Compound & Space group & System & Functional & Result & measured \\
\hline
MnCo3 & P63/mmc & - & DFT-r2SCAN & density of states N(E) averaged over approximately E$_F$ ± 0.2 eV 0.884 states/eV per atom; spin polarisation near the Fermi level -67.40 %; largest atomic spin magnetic moment 3.482 μ_B & Co0.75Mn0.25 (alloy, Fm-3m): ordered moment 0.6 μB (for Co, average moment) \\
ordered Cd$_{0.4}$Zn$_{0.6}$Se$_{0.2}$S$_{0.2}$Te$_{0.6}$ & No. 8 & - & Stillinger-Weber (force field) & average volume per atom 27.4 Å3/atom & - \\
Zn$_5$MgBaP$_2$ & No. 123 & - & MACE-MPA-0 (machine-learned potential) & average volume per atom 19.3 Å3/atom & - \\
ordered K$_{0.75}$Na$_{0.25}$NbO$_3$ & No. 229 & -3.6% biaxial strain in the (111) plane & DFT-r2SCAN & average volume per atom 12.1 Å3/atom & - \\